First-principles data

ordered Ge0.25Sn0.375Si0.375 [No. 160], external pressure of 1 GPa by GGA-PBEsol → volume 25.5 Å³/atom
TiAl3-type TaPd3 by GGA-PBE → density of states within about 0.2 eV of the Fermi level 0.369 states/eV per atom, mean Fermi velocity 5.196 10⁵ m/s
ordered In0.75Ga0.25N [No. 8], (100)-plane biaxial strain: +2.4%, cell clamped out of plane by GGA-PBEsol → mean in-plane stress, positive in tension 7.269 GPa
LuBa2Cu3O6 [P4/mmm], +2.4% uniaxial strain along [001] by r2SCAN meta-GGA → energy relative to the unstrained cell 2.335 meV/atom, uniaxial stress, positive in tension 2.373 GPa
indium arsenide, +2.25% isotropic strain within the (110) plane by r2SCAN meta-GGA → volume 29.4 Å³/atom; vs measured: unstrained InAs (F-43m): volume 27.79 Å³/atom (diffraction)
ordered PtGe0.125Si0.875 [No. 6] by r2SCAN meta-GGA → density of states within about 0.4 eV of the Fermi level 0.233 states/eV per atom
ScBP2 [P-3m1], +1.5% uniaxial strain along [0001], other dimensions held by PBE+D3(BJ) → mean distance to the nearest neighbour 2.177 Å, shortest distance from Sc to its first shell of neighbours 2.613 Å, longest distance from Sc to its first shell of neighbours 2.760 Å
Cd3SeTe2 [No. 164] by GGA-PBE → density of states within about 0.2 eV of the Fermi level 0.333 states/eV per atom
wurtzite MgO [P63mc], +1% biaxial strain in the (11-20) plane by DFT-LDA → mean electron mass 0.34 m_e
cristobalite-type boron phosphate, (001)-plane biaxial strain: +1.6%, cell clamped out of plane by GGA-PBEsol (remark: without LO-TO splitting) → top optical phonon 1104 cm-1
InGa3Se3S [P3m1], +3% uniaxial strain along [1-100] by PBE+D3(BJ) → energy relative to the unstrained cell 5.118 meV/atom, uniaxial stress, positive in tension 2.187 GPa
ordered Hf0.5Ti0.5O2 [No. 115], external pressure of 10 GPa by PBE0 → calculated band gap 4.65 eV; vs measured: Hf0.5Ti0.5O2 (orthorhombic, Pbcn): optical gap 3.42 eV (film, annealed, indirect allowed transition, XPS Hf:Ti 0.38:0.62, optical absorption)
Ta5NbN3 [Cm], -1% biaxial strain in the (001) plane by LAK → calculated band gap 0.00 eV
LiNbO3-type nickel titanate, -2% isotropic strain within the (0001) plane by GGA-PBE → largest spin moment on one atom 1.401 μB, energy relative to the unstrained cell 7.891 meV/atom, mean in-plane stress, positive in tension -5.996 GPa; vs measured: unstrained NiTiO3 (ilmenite, R-3): ordered moment 2.25 μB (for Ni)
Y2AlCoO6 [No. 187], using the Y2MnCoO6 cell parameters by r2SCAN meta-GGA → net moment 0.40 μB/atom
YPd2Si2 [No. 139] by GGA-PBEsol → lowest optical phonon at the zone centre (negative if imaginary) 110.4 cm⁻¹
β-silicon carbide by DFT-LDA → bulk modulus 227 GPa; vs measured: bulk modulus 225 GPa (zinc blende (3C, beta), quoted earlier experiment)
NiAg [No. 123] by EAM (force field) → elastic constant C44 58.60 GPa, Poisson's ratio (Hill average) 0.366, longitudinal speed of sound in a polycrystal 4.316 km/s, transverse speed of sound in a polycrystal 1.987 km/s, elastic Debye temperature 273.0 K
Ti2Hf3Nb2C7 [No. 44], external pressure of 10 GPa by GGA-PBE → density of states within about 0.4 eV of the Fermi level 0.237 states/eV per atom
B5N2P3 [No. 44] by GGA-PBE → lattice constant a 2.972 Å, lattice constant b 14.80 Å, lattice constant c 4.218 Å, density 3.134 g/cm³, mean distance to the nearest neighbour 1.720 Å, shortest distance from B to its first shell of neighbours 1.590 Å
La2FeAlO6 [R-3] by GGA-PBEsol (remark: doubtful: the run may have ended in a false, metastable or unconverged electronic or spin state) → volume 10.8 Å³/atom
Cu2Co3MoO8 [No. 166] by PBE+U → largest spin moment on one atom 2.560 μB
MgTi11Si8 [No. 83] by GGA-PBE → energy of formation -0.71 eV/atom
KCu3MnS4 [No. 215] by DFT-LDA → net moment 0.33 μB/atom
La5Pb3 [No. 193] by r2SCAN meta-GGA → volume 35.5 Å³/atom
Ta4PtAl11 [No. 21] by GGA-PBE (remark: doubtful: it includes the strain energy of another functional's geometry) → energy of formation -0.35 eV/atom
CoNiCu2 [No. 99] by MACE-MPA-0 (machine-learned potential) → lowest optical phonon at the zone centre (negative if imaginary) 124.9 cm⁻¹
InGa3N3As [P3m1], +2.4% uniaxial strain along [0001] by GGA-PBE → calculated band gap 0.00 eV
TaSbO5 [No. 38] by MACE-MPA-0 (machine-learned potential) → bulk modulus 183 GPa
FeCoPtNi [Pmmm] by GGA-PBE (remark: doubtful: it includes the strain energy of another functional's geometry) → energy of formation -0.12 eV/atom
GaInN2 [P-4m2] by PET-OMat-S (machine-learned potential) → volume 13.8 Å³/atom
Mo3SnS8 [No. 187] by r2SCAN+D3(BJ) → energy of formation -0.77 eV/atom